Compound, Space group, Case, experiment, Functional, Remark, Result
V3Cr2Al, P4/mmm, -, -, DFT (PBEsol), -, "near-Fermi-level density of states (DOS, window half-width ≈ 0.2 eV) 0.786 states/eV per atom; arithmetic mean of the Voigt and Reuss shear moduli 66.71 GPa; Young's modulus E in the Hill approximation 179.9 GPa; C11 348.7 GPa; C12 125.9 GPa; C13 136.2 GPa"
CuPt-ordered In₀.₅Ga₀.₅P, #160, R3m order with 50% unlike pairs, -, DFT (PBEsol), -, cell volume per atom 23 Å^3/atom
EuNi₂Sb₂, #139, -, -, SevenNet-l3i5 (machine-learned potential), -, cell volume per atom 21 Å^3/atom
Ti3In, Cmcm, -, -, PET-OMat-S (machine-learned potential), -, enthalpy of formation -0.1 eV per atom
ordered Nb₀.₅Ta₀.₅, #65, on the lattice of NbMo, -, vdW-DF-cx, -, "near-Fermi-level density of states (DOS, window half-width ≈ 0.2 eV) 1.321 states/eV per atom; average Fermi velocity 5.674 10⁵ m/s"
ordered Mg₀.₅Zn₀.₅Te, #156, -, -, hybrid DFT (HSE06), -, cell volume per atom 31 Å^3/atom
V8CrMo, C2/m, -, -, DFT (PBEsol), -, lowest zone-centre optic mode frequency (negative when imaginary) 140.0 cm-1
TaWZr₂S₈, #156, -, -, rVV10, -, enthalpy of formation -1.2 eV per atom
LiTaTe2, P63/mmc, -, -, DFT (PBEsol), -, C13 36.79 GPa; C33 80.05 GPa; C44 36.30 GPa; isotropic Poisson ratio (VRH) 0.234; polycrystalline longitudinal sound velocity 3.582 km s⁻¹; transverse acoustic velocity vT in polycrystalline form 2.110 km s⁻¹
ScF₃, #194, on the lattice of YF3, -, hybrid DFT (HSE06), -, computed band-gap energy 6.3 eV
CoNi₄Ru₂Al₄, #156, +0.75% shear strain between [11-20] and [1-100], -, hybrid DFT (HSE06), -, magnetic moment per atom 0.4 Bohr magnetons per atom
Y₃Sc₂SiTe₅, #12, -, -, HSEsol+SOC, -, computed band-gap energy 0.0 eV
antiperovskite Yb3AlC, Pm-3m, -, -, DFT (r2SCAN), doubtful: two programs disagree under PBEsol, "near-Fermi-level density of states (DOS, window half-width ≈ 0.2 eV) 1.461 states/eV per atom"
Zr5Ni2Ag, P-4m2, -, -, DFT (r2SCAN), -, enthalpy of formation 0.0 eV per atom
Y₄PdAu₂Zn, #166, -, -, OFR2, -, "near-Fermi-level density of states (DOS, window half-width ≈ 0.2 eV) 0.576 states/eV per atom"
LaPdPtGe₂, #119, -, -, r²SCAN+SOC, -, cell volume per atom 20 Å^3/atom
CrAu₅, #12, -, -, PBEsol+SOC, -, magnetic moment per atom 0.0 Bohr magnetons per atom
U2Cu4P5, I4/mmm, -, -, PBEsol+D3(BJ), -, cell volume per atom 14 Å^3/atom
2H-CuAlO₂, #194, +0.8% uniaxial strain along [11-20], unstrained CuAlO2 (P63/mmc): volume = 9.99 Å³/atom (diffraction), vdW-DF-C09, -, cell volume per atom 10 Å^3/atom
Cr₄Ru, #87, -1% biaxial strain in the (100) plane, -, DFT (PBEsol), -, cell volume per atom 12 Å^3/atom
MoIr5Si4, P4/mmm, -, -, PBEsol+SOC, -, computed band-gap energy 0.0 eV
MnPd2PtNi4, P4/mmm, -, -, hybrid DFT (HSE06), -, cell volume per atom 14 Å^3/atom
NaSnAs, P63mc, -, -, DFT (r2SCAN), -, enthalpy of formation -0.4 eV per atom
TaTi₃Se₆Te₂, #187, -, -, rev-vdW-DF2, -, cell volume per atom 23 Å^3/atom